Computed values

- Sb2Se2Te (R3m), sheet, 3 layers: HSE06@PBE computed band gap 0.26 eV
- fluorite F2Mg (Fm-3m): GGA-PBE volume 10.4 Å³/atom [experiment: F2Mg (P42/mnm): volume 10.88 Å³/atom (diffraction)]